orthorhombic YNbCoAu [No. 38], at 3 GPa by r2SCAN => maximum distance from Co to its first-shell neighbors 2.720 Å, volume change -2.486 %
cubic CuNiAuZn [No. 216], on the lattice of PdNiAuZn by PBEsol => N(E) within ~0.2 eV of E$_{F}$ 0.469 states/eV per atom, mean Fermi velocity ⟨v$_{F}$⟩ 7.185 10⁵ m/s, highest spin magnetic moment among all atomic sites 0.000 μB
tetragonal aluminum niobate (AlNbO$_{4}$) [No. 115] by optB86b-vdW => calculated minimum direct band gap 2.260 eV
trigonal InGaSe$_{2}$ [No. 156], -1.5% uniaxial strain along [11-20] by PBEsol+D3(BJ) => m$_{e}$* 0.07 m_e
trigonal LuScF$_{6}$ [No. 164] by PBE => formation energy from the elements -4.0 eV atom⁻¹
tetragonal Li$_{2}$InAlS$_{4}$ [No. 82] by PBE (remark: doubtful: it includes the strain energy of another functional's geometry) => formation energy from the elements -1.1 eV atom⁻¹
monoclinic HfSn$_{3}$S$_{8}$ [No. 12] by r2SCAN+D3(BJ) => atomic volume 23 Å³/atom
Ba3ZrHf2O9 [P4/mmm], +1.5% uniaxial strain along [001] by LDA => strain energy 2.972 meV/atom, σ (uniaxial, tension positive) 4.676 GPa
α′-CoFe by PBE => net spin moment 2.3 μ_B/atom; vs experimental value: saturation moment per atom = 2.35 μB (CuZn type, 0 K, ordered state)
rock-salt yttrium antimonide by r2SCAN => atomic volume 30 Å³/atom; vs experimental value: volume = 29.28 Å³/atom (diffraction)
triclinic iron pyroborate (Fe$_{2}$B$_{2}$O$_{5}$) [No. 2] by PBE+U => lattice parameter along the a axis 3.305 Å, b-axis length 6.217 Å, unit-cell parameter c 9.504 Å; vs experimental value: a = 3.231, b = 6.157, c = 9.355 Å (single crystal, single-crystal diffraction, on the paper's own axes)
orthorhombic Fe$_{9}$PtPdNi [No. 38] by PBEsol => N(E) within ~0.4 eV of E$_{F}$ 1.179 states/eV per atom, spin polarization near the Fermi level -36.02 %, highest spin magnetic moment among all atomic sites 2.607 μB
tetragonal iridium oxide (IrO$_{2}$) [No. 136], -2.25% biaxial strain in the (001) plane by LDA => atomic volume 10 Å³/atom; vs experimental value: unstrained IrO2 (P42/mnm): volume = 10.68 Å³/atom (diffraction)
trigonal MgCd$_{3}$Te$_{4}$ [No. 156] by LDA => atomic volume 33 Å³/atom
monoclinic lithium cuprate (Li$_{2}$CuO$_{2}$) [No. 15] by SevenNet-0 (machine-learned potential) => atomic volume 11 Å³/atom; vs experimental value: Li2CuO2 (Immm): volume = 9.62 Å³/atom (diffraction)
tetragonal NaLiI$_{6}$O$_{16}$ [No. 81] by HSE06@PBE => calculated minimum direct band gap 4.354 eV
ZrSnS2Se2, sheet by HSE06 (remark: doubtful: the step to a band edge, which was taken from another method's bands, may not hold here) => valence band maximum below the vacuum level 6.3 eV
tetragonal TiTaMoCo$_{9}$ [No. 99] by PBE => N(E) within ~0.4 eV of E$_{F}$ 1.005 states/eV per atom
La2ScGaO6 [Fm-3m], at 10 GPa by PBEsol => lattice parameter along the a axis 7.759 Å, crystal density 6.946 g cm⁻³, mean NN distance 2.075 Å, minimum first-shell coordination distance d$_{min}$ of La 2.744 Å, maximum distance from La to its first-shell neighbors 2.744 Å, volume change -4.765 %
rhombohedral In$_{3}$GaSe$_{6}$ [No. 146] by PBE => atomic volume 26 Å³/atom
tetragonal Hf$_{2}$ZrCr$_{2}$N$_{5}$ [No. 139] by PBE => net spin moment 0.5 μ_B/atom
zinc-blende indium phosphide [No. 216] by PBE => Hill shear modulus 31.32 GPa, E$_{Hill}$ 80.01 GPa, elastic stiffness coefficient c$_{11}$ 87.19 GPa, elastic stiffness coefficient c$_{12}$ 46.14 GPa, elastic stiffness coefficient c$_{44}$ 41.59 GPa; vs experimental value: shear modulus = 34.3 GPa (isotropic average of measured elastic constants), Young's modulus = 86 GPa, C11 = 102.2 GPa (single crystal, 298 K), C12 = 57.6 GPa (cubic ZnS structure), C44 = 46 GPa
monoclinic Ga$_{5}$AlN$_{2}$P$_{4}$ [No. 8], -1% uniaxial strain along [010] by HSE06@PBE => calculated minimum direct band gap 1.034 eV
rhombohedral CsHgAs$_{3}$O$_{6}$ [No. 146] by HSE06@PBE => calculated minimum direct band gap 3.058 eV